Calculated properties

Sb2S2BrI [Pmn21], sheet, 1 layer thick
functional: LDA
calculated band gap Eg: 1.68 eV

Janus SnSSe, sheet, 3L
functional: r²SCAN+rVV10
directional harmonic mean hole mass ⟨1/mh*⟩⁻¹: 0.418 m₀

L12 Ni3Pd [Pm-3m]
functional: PET-OMat-S (machine-learned potential)
B0: 188 GPa

rock-salt GaN [Fm-3m], (001) surface, 12.8 Å film
functional: revPBE+D3(BJ)
surface energy σ: 1.62 J/m²

Mo2SeTe3, sheet
functional: HSE06
remark: doubtful: the k-points may have missed a band edge, or a crossing of bands
EA: 4.38 eV

14H-CdI2, sheet, 1 layer thick
functional: PET-OMat-S+D3(BJ) (machine-learned potential)
energy of cleavage: 0.21 J/m²

TiZr3Ge4Si4 [C222]
functional: r²SCAN
calculated band gap Eg: 0.00 eV

ZnLiPTe2Se2 [C2]
functional: PBEsol
density: 4.534 g/cc
mean nearest-neighbour distance: 2.373 Å
unit-cell edge length a: 8.822 Å
unit-cell edge length b: 9.512 Å
lattice constant c: 6.091 Å
conventional unit-cell parameter β: 132.3 deg

InScO3 [R32]
functional: PBEsol
elastic constant C44: 69.80 GPa
VRH Poisson's ratio: 0.326
longitudinal sound velocity vl (polycrystalline): 6.904 km/s
shear sound speed (polycrystalline): 3.511 km/s
θD from elastic constants: 509.4 K

(010)-oriented In2ZrHf surface [P21/m], slab thickness = 8.2 Å
functional: LDA
remark: doubtful: it includes the strain energy of another functional's geometry
surface energy σ: 1.68 J/m²

(100)-oriented TiZr4C5 surface [C2/m], slab thickness = 19.0 Å
functional: PW91
E_vac − EF: 2.96 eV

tetragonal TiSrO3 [I4/mcm]
functional: PBE
formation energy: -3.15 eV per atom
experiment: TiSrO3 (perovskite, Pm-3m): formation enthalpy = -397 kcal/mol, or -3.44 eV/atom (298 K)

Pd2GdP2 [I4/mmm], lithium substituting for palladium, site fraction 1/10
functional: PBE
ΔE_sub: -0.32 eV

MnGeO3 ilmenite
functional: LDA
largest atomic spin magnetic moment: 4.692 μB
experiment: ordered moment = 4.6 μB (for Mn, 4.2 K, time-of-flight neutron powder diffraction)

CrB4 [Immm]
functional: SevenNet-0 (machine-learned potential)
average volume per atom: 7.4 Å3/atom
experiment: volume = 7.45 Å³/atom (diffraction)

Zr3SiO8 [P-43m], V substituting for Si, 1 in 4
functional: PBE+U
total magnetization of the cell: 1 μB
largest atomic spin magnetic moment: 1.021 μB

FeB-type TiSi [Pnma]
functional: r²SCAN
density of states within about 0.2 eV of the Fermi energy: 0.280 states/eV per atom

(110)-oriented BN surface [F-43m], slab thickness = 10.3 Å
functional: PBE
EA: 4.15 eV
experiment: BN (cubic, F-43m): electron affinity = -0.3 eV

ZrHfBa8O12 [R-3]
functional: PBE
remark: doubtful: it includes the strain energy of another functional's geometry
formation energy: -2.83 eV per atom

CuNiCo [Imm2]
functional: PBE
magnetization M: 0.76 Bohr magnetons per atom

PdSeS [P21/c], neutral vacancy on the palladium sublattice (site 1 of 2), 24-site supercell
functional: rVV10
average outward displacement of the defect's nearest neighbors: 0.042 Å
largest displacement magnitude among host-lattice atoms: 0.270 Å

Pb2Cs2Cl3Br3 [Amm2]
functional: LDA
remark: doubtful: it includes the strain energy of another functional's geometry
formation energy: -1.57 eV per atom

(100)-oriented NbGeSb surface [P4/nmm], slab thickness = 3.7 Å
functional: PBEsol
E_vac − EF: 4.30 eV

BaLiAgGeSe4 [I-4]
functional: MACE-MPA-0 (machine-learned potential)
shear sound speed (polycrystalline): 1.728 km/s
θD from elastic constants: 192.3 K

(100)-oriented In2SeS surface [Pmn21], slab thickness = 6.1 Å
functional: PBEsol
calculated band gap Eg: 0.67 eV

Al2GeSiO7 [Cm]
functional: LDA
remark: doubtful: it includes the strain energy of another functional's geometry
formation energy: -2.93 eV per atom

(110)-oriented Zn2Mg3O5 surface [I4/mmm], slab thickness = 6.4 Å
functional: r²SCAN
EA: 2.62 eV

Ge2SiN4 [I-42d]
functional: PBEsol
unit-cell edge length a: 6.735 Å
lattice constant c: 6.615 Å

Ga3PAsSb [Imm2], neutral phosphorus-on-antimony antisite defect, vs. pure elements, 30 atoms/cell
functional: PET-OMAD-S (machine-learned potential)
formation energy: -0.61 eV

GaAlIn2S6 [P1]
functional: LDA
remark: doubtful: it includes the strain energy of another functional's geometry
ΔH_mix relative to InGaS3 (Cc) and InAlS3 (Cc): 0.606 meV/atom

(11-20)-oriented MoP surface [P-6m2], slab thickness = 14.6 Å
functional: PBE
surface energy σ: 2.36 J/m²

Mo3Ti2, (100) film, roughly 13 Å in thickness, corresponding to a {211} face of the cubic parent
functional: RPBE
E_vac − EF: 3.30 eV